Simulation summary

Measurements on Ti (P63/mmc) find a volume of 17.66 Å³/atom (diffraction). omega-phase Ti was studied in MEAM (force field), where its cell volume per atom equals 17.5 Å^3/atom.
N<sub>2</sub>PbSiTi<sub>4</sub> (P-6m2) was studied in PBEsol, where its elastic stiffness c33 equals 272.0 GPa, its elastic stiffness c44 equals 99.00 GPa, its Voigt-Reuss-Hill Poisson ratio ν<sub>VRH</sub> equals 0.284, its longitudinal acoustic velocity (polycrystalline average) equals 6.182 km/s, its transverse acoustic velocity v<sub>T</sub> in polycrystalline form equals 3.396 km/s and its Debye temperature derived from elastic moduli equals 474.2 K.